Simulation summary

## Sr2MnWO6 [R-3]
r2SCAN+U results
largest atom-resolved magnetic moment: 0.91 Bohr magnetons
net magnetization: 0.09 T
measured: Sr2MnWO6 (P21/c): ordered moment = 4.54 μB (for Mn, 2.4 K, neutron powder diffraction)

## GdCu2I5 [C2]
r2SCAN results
largest atom-resolved magnetic moment: 7.00 Bohr magnetons
net magnetization: 0.29 T
energy of the lowest non-ferromagnetic order relative to the ferromagnetic state: 0.0 meV per magnetic atom